Simulation summary

When VLi₆Br₂Cl₆ in Fm3̄m is calculated with DFT (r2SCAN), the volume is 19 Å³/atom. When Sc2BiAlO6 in R3 is calculated with DFT-PBEsol, the volume is 12 Å³/atom. Experimentally, TlCl (Pm-3m) has a volume of 29.68 Å³/atom (diffraction). We ran DFT-PBEsol on rock-salt thallium chloride in Fm3̄m and found that its volume is 32 Å³/atom. When TaGeC₂ in P6₃mc is calculated with DFT (LDA), the volume is 13 Å³/atom.